{"compound": "CaMnTe2O8", "space_group": "#12", "method": "optB88-vdW", "largest local spin magnetic moment μ_spin [μ_B]": 2.629}
{"compound": "SrNiP", "space_group": "#187", "system": "constrained to the SrPtP lattice", "method": "r2SCAN", "remark": "doubtful", "largest local spin magnetic moment μ_spin [μ_B]": 0.224}
{"compound": "CuV2O6", "space_group": "#2", "system": "under uniaxial strain of +0.5% in the [001] direction", "method": "r2SCAN", "largest local spin magnetic moment μ_spin [μ_B]": 0.663, "E_strain [meV/atom]": 0.067, "σ (uniaxial, tension positive) [GPa]": 0.343, "experimental value": "unstrained CuV2O6 (triclinic, P-1): ordered moment 0.7 μB (for Cu, 0 K, powder neutron diffraction with NMR extrapolation)"}
{"compound": "Mg3Mn3Se4Te2", "space_group": "P3m1", "method": "LDA", "remark": "not the ground state", "largest local spin magnetic moment μ_spin [μ_B]": 4.809}
{"compound": "Ba2Cu2CoO2S2", "space_group": "#139", "system": "under 9 GPa pressure", "method": "HSE06", "largest local spin magnetic moment μ_spin [μ_B]": 2.405, "experimental value": "Ba2Cu2CoO2S2 (I4/mmm) at ambient pressure: ordered moment 4.45 μB (for Co, powder neutron diffraction)"}
{"compound": "VInSbF6", "space_group": "#143", "system": "+1% isotropic strain within the (0001) plane", "method": "HSE12s", "largest local spin magnetic moment μ_spin [μ_B]": 2.419}
{"compound": "DyAlO3", "space_group": "R-3c", "method": "r2SCAN", "largest local spin magnetic moment μ_spin [μ_B]": 4.886, "experimental value": "DyAlO3 (Pnma): ordered moment 8.2 μB (for Dy, 1.5 K)"}
{"compound": "La2Mn2O3Se2", "space_group": "#139", "method": "optB86b-vdW", "largest local spin magnetic moment μ_spin [μ_B]": 4.117, "experimental value": "ordered moment 4.147 μB (for Mn, 6 K, neutron powder diffraction)"}